DFT results

With r²SCANh, we obtain for spinel Sn3N4 (space group Fd-3m, #227) a volume of 13.0 Å³ per atom.
Calculations on Cr(BF4)F2 (space group P2/c) with r²SCAN+U yield a volume of 10.5 Å³ per atom.
With r2SCAN, we obtain for Mn4OsIrPd4 (space group Amm2, #38) a volume of 14.3 Å³ per atom.
Calculations on SrCr3Ga5 (space group P-3m1) with r2SCAN yield a volume of 18.4 Å³ per atom.
With r2SCAN, we obtain for Co2MnO5(OH) (space group Cm, #8) a volume of 8.3 Å³ per atom.
With r2SCAN, we obtain for ZnInHfN3 (space group Pm, #6) a volume of 13.3 Å³ per atom.
With r²SCAN+rVV10, we obtain for LaMgAlTe4 (space group I-4, #82) a volume of 32.1 Å³ per atom.
Calculations on Ca4MgPdSi2 (space group I4/mcm, #140) with r2SCAN yield a volume of 23.5 Å³ per atom.
Calculations on KSrGeNbO6 (space group F-43m) with r2SCAN yield a volume of 11.8 Å³ per atom.
With r²SCAN+U, we obtain for Ni2MnGeO6 (space group P-1, #2) a volume of 10.3 Å³ per atom.
With r2SCAN, we obtain for Al6B (space group P-3m1, #164) a volume of 14.8 Å³ per atom.
With r2SCAN, we obtain for Li2IrTeSe5 (space group P21/c, #14) a volume of 21.5 Å³ per atom.
Calculations on FeHfZrS5 (space group P2/c, #13) with r²SCAN+rVV10 yield a volume of 21.6 Å³ per atom.
Calculations on stoiberite (Cu5V2O10) with r²SCAN+U yield a volume of 11.6 Å³ per atom. Experiment gives Cu5V2O10 (P21/c) a volume of 11.50 Å³/atom (diffraction).
Calculations on CuZnCoFeS4 (space group Pc) with r²SCAN+rVV10 yield a volume of 18.2 Å³ per atom.
With HSE06, we obtain for Ag2O (space group Fd-3m, #227) a volume of 36.0 Å³ per atom. When Ag2O (Pn-3m) is measured, the volume is 17.98 Å³/atom (diffraction).
With r2SCAN, we obtain for TiCr2AlC2 (space group P63/mmc) a volume of 11.1 Å³ per atom.
Calculations on NiSi3 (space group P-3m1, #164) with r2SCAN yield a volume of 14.9 Å³ per atom.
Calculations on Zr3TaOs3Si2 (space group P-62m, #189) with r2SCAN yield a volume of 17.0 Å³ per atom.
Calculations on rock-salt YN (space group Fm-3m, #225) with r2SCAN yield a volume of 14.7 Å³ per atom. Experimentally, it has a volume of 14.65 Å³/atom (diffraction).
With r²SCANh, we obtain for PbHg2O2 (space group R-3m, #166) a volume of 22.5 Å³ per atom.
Calculations on Cu3VO6 (space group P-1, #2) with r²SCAN+rVV10 yield a volume of 10.5 Å³ per atom.
Calculations on PrY3H6 (space group R-3m) with r²SCANh yield a volume of 14.7 Å³ per atom.
With r2SCAN, we obtain for BaV3NS4 (space group P21, #4) a volume of 20.8 Å³ per atom.